[PET-OMat-S (machine-learned potential)] hexagonal Ti2RhPtGe2 (space group P-6m2): ΔHf = -0.73 eV per atom
[PET-MAD-S 1.6 (machine-learned potential)] B4N3As (space group P3m1), +2.4% biaxial strain in the (0001) plane: volume per atom = 7.8 Å³ per atom
[PET-OMat-S (machine-learned potential)] hexagonal BaAg2Al3 (space group P6/mmm): lowest q = 0 optical phonon frequency ν_opt (minus sign if imaginary) = 82.40 1/cm
[r²SCAN+D4] In2Br5Cl (space group P1): static εr = 6.7
[rSCAN] tetragonal K2TeCl4 (space group I4/mmm): computed bandgap = 2.25 eV
[DFT-PBEsol] MgCd2HgSe4 (space group Amm2): lowest q = 0 optical phonon frequency ν_opt (minus sign if imaginary) = 23.30 1/cm
[r²SCAN+D3(BJ)] monoclinic gallium selenide (space group C2/m) (remark: without LO-TO splitting): maximum zone-center phonon frequency (no LO-TO splitting) = 313 1/cm; vs observed: GaSe (P-6m2): highest zone-centre phonon = 306 cm⁻¹ (Raman)
[DFT-HSE06] NaLiAg2HfS4 (space group P-42m): computed bandgap = 2.79 eV
[MACE-MPA-0 (machine-learned potential)] orthorhombic CaH4O2BrCl (space group Imm2) (remark: without LO-TO splitting): maximum zone-center phonon frequency (no LO-TO splitting) = 3493 1/cm
[PET-OMAD-S (machine-learned potential)] hexagonal Ti4GaSn (space group P-6m2), -4.5% biaxial (11-20) strain at constant perpendicular cell length: strain energy = 62.82 meV atom⁻¹, mean in-plane stress σ∥ (positive = tensile) = -15.45 GPa
[PET-OMat-S+D3(BJ) (machine-learned potential)] trigonal Mg5ZnTe6 (space group P31m): ΔHf = -0.73 eV per atom
[r²SCAN+D3(BJ)] trigonal Hf2PtS6 (space group P-3m1), uniaxial strain ∥ [11-20]: +2%, transverse dimensions constant (remark: without LO-TO splitting): maximum zone-center phonon frequency (no LO-TO splitting) = 335 1/cm